| formula | space group | system | method | calculated bandgap energy [eV] | experiment |
|---|---|---|---|---|---|
| ordered LiIn0.5Ga0.5Te2 | I-4 | under 8 GPa | HSE06 | 2.4 | - |
| Ag2RbPS4 | I-42m | - | r2SCAN+SOC | 1.6 | - |
| ordered SnS0.5SeTe0.5 | P3m1 | - | HSE06+D3(BJ) | 0.0 | - |
| AlNbO4 | Cmmm | +3% [100] uniaxial strain, lateral dimensions fixed | DD-PBE0 | 3.2 | - |
| MgHg4STe4 | I-4m2 | at 4.5 GPa | HSE06 | 0.7 | - |
| ordered Sn0.4Ge0.3Si0.3 | R3m | - | MS2 | 0.0 | - |
| Zn3Al | C2/m | under biaxial strain of +2% in the (010) plane | HISS | 0.0 | - |
| KLa2TaS4O2 | P-1 | - | r2SCAN+D3(BJ)-ATM | 1.8 | - |
| Sc6InBi2S3 | C2/m | keeping the Sc6InGa2S3 lattice | r2SCAN | 0.0 | - |
| InAl3N2As2 | P3m1 | -0.5% biaxial strain in the (11-20) plane | r2SCAN | 0.0 | - |
| GeSc2Te4 | R3m | - | vdW-DF3-opt1 | 0.0 | - |
| NiAuSn | I4/mmm | +1.5% [100] uniaxial strain, lateral dimensions fixed | PBEsol | 0.0 | - |
| ZrSiC2 | P63mc | -2.25% equibiaxial strain in (0001), other strain components zero | PBEsol | 0.7 | - |
| CdZrPbO5 | P-1 | - | HSE06 | 2.7 | - |
| LaInF6 | R-3 | - | PBEsol | 6.1 | - |
| ordered In0.2Ga0.8N | I-4m2 | - | evGW@r2SCAN | 2.3 | In0.2Ga0.8N (alloy, P63mc): band gap = 2.58 eV (film, 51 nm, band-edge photoluminescence peak) |
| Ta3Ti3N4 | P4mm | - | v2-sregTM | 0.0 | - |
| B4N2AsP | Pm | - | AM05 | 0.0 | - |
| SrZnOTe | Cmc21 | - | PBEsol+D3 | 1.7 | - |
| ZrRu2Si | Fm-3m | under uniaxial strain of -3% in the [001] direction | PBEsol | 0.0 | - |
| ordered Ba0.75Ca0.25 | Fm-3m | keeping the Ba3Sr lattice | HSE06 | 0.0 | - |
| In5AlN6 | Pmm2 | - | r2SCAN0 | 1.8 | - |
| ordered Si0.3Ge0.7 | R3m | under biaxial strain of +1% in the (0001) plane | HSE06 | 0.9 | - |
| ordered Mg0.2Zn0.8Se0.4Te0.6 | R3m | - | HSE12 | 1.9 | - |